Simulation summary

Formula	Symmetry	Theory	Volume [Å³/atom]	experiment
GaCl3	C2/m	PET-MAD (a learned potential that was trained on r2SCAN), at its own relaxed structure and not DFT's	30.7	volume = 29.31 Å³/atom (diffraction)